| Compound | Symmetry | System | Functional | Remark | Result | measured |
|---|---|---|---|---|---|---|
| intermetallic Ti<sub>5</sub>Sn<sub>3</sub> | P6<sub>3</sub>/mcm | under biaxial strain of -2.4% in the (0001) plane | PBE | - | strain along the (0001) plane normal 1.128 % | - |
| FeGa<sub>2</sub>O<sub>4</sub> (iron gallium oxide) | Imma | - | PBE+U | - | magnetic moment per atom 0.00 Bohr magnetons per atom | - |
| Mg2SSe | R-3m | - | MACE-MPA-0 (machine-learned potential) | - | softest optical mode frequency at q = 0 (negative if unstable) 118.7 cm⁻¹ | - |
| Pb<sub>5</sub>SiC<sub>2</sub> | P3m1 | under biaxial strain of -1.5% in the (0001) plane | PBEsol | - | cell volume per atom 22.3 Å³ per atom | - |
| TaCrN<sub>2</sub> (tantalum chromium nitride) | P-6m2 | fixed TaVN<sub>2</sub> cell | PBE | - | magnetic moment per atom 0.20 Bohr magnetons per atom | - |
| ZrWAlC (zirconium tungsten aluminum carbide) | P-3m1 | P3m1 ordering, 0% unlike pairs | SevenNet-l3i5 (machine-learned potential) | - | cell volume per atom 15.5 Å³ per atom | - |
| SnWO5 | Pm | +0.8% biaxial strain in the (001) plane | r²SCAN | doubtful | electron band mass 0.66 m₀ | - |
| YRe2SiC | Cmcm | +3% shear strain between [001] and [010] | PBEsol | - | density of states within about 0.2 eV of the Fermi energy 0.416 states/eV per atom; E<sub>strained</sub> − E<sub>unstrained</sub> 3.204 meV/atom; shearing stress (τ) 2.357 GPa | - |
| AgAl | P4/mmm | on the lattice of AgIn | revPBE | - | density of states within about 0.2 eV of the Fermi energy 0.393 states/eV per atom; average band velocity magnitude at E<sub>F</sub> 10.28 10⁵ m/s | - |
| intermetallic MoCo<sub>2</sub>Al | Fm-3m | uniaxial strain ε = -3% along [001] | LDA | - | cell volume per atom 11.9 Å³ per atom | - |
| β-carborundum | - | under biaxial strain of -0.5% in the (111) plane | GW (G0W0 from PBE) | - | computed lowest direct bandgap 5.569 eV | unstrained SiC (cubic, F-43m): smallest direct gap 6.0 eV (300 K) |
| Ga<sub>4</sub>PN<sub>3</sub> | P-43m | fixed Ga<sub>4</sub>AsN<sub>3</sub> cell | PET-OMAD-S (machine-learned potential) | - | G<sub>VRH</sub> 75.07 GPa; E<sub>VRH</sub> 186.1 GPa; elastic constant C<sub>11</sub> 187.7 GPa; elastic constant C<sub>12</sub> 84.99 GPa; elastic constant C<sub>44</sub> 96.83 GPa | - |
| Mg<sub>2</sub>Zn<sub>3</sub>O<sub>5</sub> (magnesium zinc oxide) | R3m | - | PBEsol | - | computed band gap 1.16 eV | Zn0.6Mg0.4O (alloy, wurtzite, P63mc): optical gap 4.35 eV (film, 298 K, approximate, excitonic absorption edge, barrier layers, optical transmittance) |
| NiWO4 | P2/c | -0.75% biaxial strain in the (001) plane | mBJ | - | magnetic moment per atom 0.33 Bohr magnetons per atom | - |
| TiHf<sub>2</sub>CN<sub>2</sub> | P3m1 | under biaxial strain of +1% in the (11-20) plane | PBE | - | cell length a 3.209 Å; cell length c 7.799 Å; calculated density 10.70 g/cm³; average nearest-neighbor distance 2.221 Å; shortest bond length from N to its first coordination sphere 2.217 Å; distance from nitrogen to the furthest atom in its first coordination sphere 2.355 Å | - |
| AlIn<sub>2</sub>P<sub>2</sub>Sb | I-4m2 | - | PW91 | - | formation energy -0.26 eV/atom | - |
| Zn<sub>3</sub>In<sub>2</sub>S<sub>6</sub> (zinc indium sulfide) | P3m1 | - | LDA | doubtful: the gap is so narrow that the bands may be crossed or inverted | computed band gap 0.04 eV | band gap 2.74 eV (powder, diffuse reflectance) |
| Ti6ZnAlC2 | P4/mmm | - | PW91 | doubtful: it includes the strain energy of another functional's geometry | formation energy -0.58 eV/atom | - |
| Ge<sub>3</sub>Si<sub>7</sub> | Cm | uniaxial strain ε = +2.4% along [100] | HSE06@PBE | - | computed band gap 0.94 eV | Si0.70Ge0.30 (alloy, amorphous): optical gap 1.5 eV (film, hydrogenated amorphous alloy) |
| Ga<sub>3</sub>In<sub>9</sub>Se<sub>6</sub>TeS<sub>5</sub> | P31m | under biaxial strain of -1% in the (0001) plane | r2SCAN+rVV10 | - | computed lowest direct bandgap 1.165 eV | - |
| WCrSe4 | P-6m2 | - | PBE | doubtful: it includes the strain energy of another functional's geometry | formation energy -0.49 eV/atom | - |
| NaCdP (sodium cadmium phosphide) | P6<sub>3</sub>mc | - | PBE+D3(BJ) | doubtful: the gap is so narrow that the bands may be inverted | electron band mass 0.04 m₀ | - |
| 2H-WS2 | P63/mmc | - | PET-OMat-S (machine-learned potential) | doubtful: it includes the strain energy of another functional's geometry | ΔE (vs. R3m phase) -3.02 meV/atom | - |
| wurtzite aluminium arsenide | P6<sub>3</sub>mc | +3% biaxial (0001) strain at constant perpendicular cell length | MACE-MPA-0+D3(BJ) (machine-learned potential) | - | E<sub>strained</sub> − E<sub>unstrained</sub> 25.23 meV/atom; mean biaxial stress (tension positive) 5.502 GPa | - |
| FeSi-type ruthenium monosilicide | - | external pressure of 6 GPa | r²SCAN | without LO-TO splitting | highest Γ-point phonon frequency 460 cm⁻¹ | - |
| BaSrZr<sub>2</sub>O<sub>6</sub> (barium strontium zirconium oxide) | Fm-3m | - | SevenNet-l3i5 (machine-learned potential) | - | longitudinal sound speed in the polycrystalline material 6.958 km s⁻¹; transverse acoustic velocity v<sub>T</sub> in polycrystalline form 3.978 km s⁻¹; θ<sub>D</sub> from elastic constants 532.4 K | - |
| LaIr3Si2 | P6/mmm | -3% biaxial strain in the (0001) plane | PBE | doubtful | density of states within about 0.2 eV of the Fermi energy 0.367 states/eV per atom | - |
| intermetallic GaHg | P2<sub>1</sub>3 | uniaxial strain ε = -1% along [001] | LDA | - | density of states within about 0.2 eV of the Fermi energy 0.447 states/eV per atom | - |
| BaCaZr<sub>2</sub>O<sub>6</sub> (barium calcium zirconium oxide) | Cmmm | - | PBEsol | - | cell volume per atom 13.9 Å³ per atom | - |
| Hg<sub>5</sub>ZnP<sub>2</sub>BiAs | Amm2 | - | PET-MAD-S 1.6 (machine-learned potential) | - | softest optical mode frequency at q = 0 (negative if unstable) -53.79 cm⁻¹ | - |
| stishovite (silicon dioxide) | P4<sub>2</sub>/mnm | strained +2.4% in shear between [100] and [001] | LDA | - | softest optical mode frequency at q = 0 (negative if unstable) 215.9 cm⁻¹; ⟨ε<sub>∞</sub>⟩ 3.422 | unstrained SiO2 (α-quartz, P3121): electronic permittivity 2.4 |
| HfTi<sub>2</sub>V<sub>2</sub>N<sub>5</sub> (hafnium titanium vanadium nitride) | R-3m | - | PET-OMat-S (machine-learned potential) | - | softest optical mode frequency at q = 0 (negative if unstable) 95.07 cm⁻¹ | - |